DFT results

When cubic HgMnSi in F4̄3m is calculated with r2SCAN (remark: not the ground state), the electronic DOS in a window of about ±0.2 eV centered on the Fermi energy is 0.296 states/eV per atom, the avg. Fermi velocity vF is 6.610 10⁵ m/s, the near-EF spin polarization is -5.74 % and the largest atomic spin magnetic moment is 4.326 μ_B.
We ran SevenNet-l3i5 (machine-learned potential) on Ta3Mo3C4Si2 in P-3m1 and found that its isotropic shear modulus μ (Hill approximation) is 70.86 GPa, its polycrystalline Young's modulus (Hill) is 190.2 GPa, its elastic stiffness c11 is 292.5 GPa, its elastic stiffness c12 is 156.0 GPa, its elastic stiffness c13 is 171.4 GPa and its elastic stiffness c33 is 230.7 GPa.
We ran PET-OMat-S (machine-learned potential) on alpha-lithium gallate (-1.5% uniaxial strain along [0001], other dimensions held) and found that its E(ε) − E(0) is 1.462 meV atom⁻¹ and its σ (uniaxial, tension positive) is -3.370 GPa.
When trigonal NaPSeTe in P3m1 is calculated with PBEsol, the volume per atom is 31.0 A^3/atom.
We ran PBEsol on tetragonal RuCuAl₄ in P4/mmm and found that its electronic DOS in a window of about ±0.2 eV centered on the Fermi energy is 0.350 states/eV per atom.
When hexagonal ordered NiS₀.₅Se₀.₅ in P6̄m2 is calculated with r²SCAN+rVV10, the volume per atom is 14.1 A^3/atom.
When orthorhombic FeNiCdZn in Pmm2 (+2.4% biaxial strain in the (001) plane, other dimensions held) is calculated with revPBE, the net magnetization is 0.79 μ_B/atom.
When tetragonal ordered MgS₀.₄Se₀.₆ in I4̄m2 is calculated with PET-OMat-S (machine-learned potential), the E_f is -1.31 eV atom⁻¹.
We ran PBE+D3(BJ) on triclinic ordered Sb₂Se₀.₅Te₂.₅ in P1 (+3% biaxial strain in the (100) plane, other dimensions held) (remark: doubtful: it relaxed to a cell whose proportions differ from the given one's by over 8%) and found that its computed energy band gap is 0.09 eV.
When trigonal SnSSe in P3̄m1 (+1.5% biaxial strain in the (0001) plane) is calculated with LDA (remark: doubtful), the directionally averaged hole effective mass (harmonic mean) is 0.475 m_e.
When rhombohedral Mg₂SnGeO₆ in R3 (at 8 GPa) is calculated with PBE0@PBE, the computed direct gap Eg,dir is 6.133 eV.
We ran r²SCAN+D3(BJ) on trigonal W₃MoS₄Te₄ in P3m1 and found that its length of lattice vector a is 3.344 angstrom, its unit-cell parameter c is 26.27 angstrom, its ρ is 8.395 g/cc and its avg. NN distance rNN is 2.521 angstrom.
We ran rev-vdW-DF2 on hexagonal NbReS₄ in P6̄m2 and found that its ρ is 6.152 g/cc, its avg. NN distance rNN is 2.436 angstrom, its length of lattice vector a is 3.280 angstrom, its unit-cell parameter c is 11.80 angstrom and its average nearest-neighbor distance at the 6-coordinate Nb site is 2.467 angstrom.
We ran r2SCAN on orthorhombic ThGa in Pnma (+1.5% uniaxial strain along [001]) and found that its length of lattice vector a is 16.34 angstrom, its unit-cell edge length b is 4.113 angstrom, its unit-cell parameter c is 6.163 angstrom, its ρ is 9.679 g/cc, its avg. NN distance rNN is 2.874 angstrom and its shortest Th nearest-neighbour distance is 3.124 angstrom. In the lab, ThGa (Pnma) shows a = 16.346, b = 4.136, c = 6.053 Å (diffraction, on the paper's own axes).
When AlInGa2O6 in P-3m1 (-0.5% biaxial strain in the (0001) plane) is calculated with PBEsol, the length of lattice vector a is 3.195 angstrom, the unit-cell parameter c is 12.02 angstrom, the ρ is 5.893 g/cc, the avg. NN distance rNN is 1.958 angstrom, the shortest Ga nearest-neighbour distance is 1.845 angstrom and the largest Ga–ligand distance in the first coordination shell is 2.000 angstrom.
When trigonal PbHgS₂ in P3m1 is calculated with HSE06, the computed direct gap Eg,dir is 1.667 eV.
When AlB2-type TaB2 in P6/mmm (on the lattice of MoB2) is calculated with PET-OMat-S (machine-learned potential), the isotropic shear modulus μ (Hill approximation) is 190.5 GPa, the polycrystalline Young's modulus (Hill) is 473.8 GPa, the elastic stiffness c11 is 619.2 GPa, the elastic stiffness c12 is 93.81 GPa, the elastic stiffness c13 is 253.5 GPa and the elastic stiffness c33 is 355.5 GPa. In the lab, unstrained TaB2 (P6/mmm) shows a shear modulus of 228 GPa (powder) and a Young's modulus of 551 GPa.
When tetragonal Fe₆Zn₂CSe in P4/mmm is calculated with PBEsol, the electronic DOS in a window of about ±0.2 eV centered on the Fermi energy is 0.832 states/eV per atom, the near-EF spin polarization is -44.21 % and the largest atomic spin magnetic moment is 2.363 μ_B.
We ran PBEsol on cubic MoOS in F4̄3m (+5.4% shear strain between [001] and [110]) and found that its net magnetization is 0.67 μ_B/atom.
When trigonal TiSi₃C₄ in P3m1 (on the lattice of HfSi3C4) is calculated with PBEsol, the computed energy band gap is 1.04 eV.
We ran PBE on KNaLi2Se2 in P4mm (+2% biaxial strain in the (001) plane) and found that its length of lattice vector a is 4.453 angstrom, its unit-cell parameter c is 7.026 angstrom, its ρ is 2.788 g/cc, its avg. NN distance rNN is 2.826 angstrom and its shortest Na nearest-neighbour distance is 3.224 angstrom.
When an atomically thin sheet of ordered MoS₀.₅Se₁.₅ (+2.25% biaxial strain in its plane) is calculated with PBE+rVV10L, the computed direct gap Eg,dir is 1.398 eV.
We ran WC on cubic rhodium (Rh) in Fm3̄m and found that its elastic stiffness c44 is 211.4 GPa. Experimentally, it has a C44 of 184 GPa (fcc, 300 K).
We ran PBEsol on orthorhombic Fe₄Co₃Ni in Cmmm and found that its electronic DOS in a window of about ±0.2 eV centered on the Fermi energy is 0.999 states/eV per atom, its near-EF spin polarization is -70.17 % and its largest atomic spin magnetic moment is 2.675 μ_B.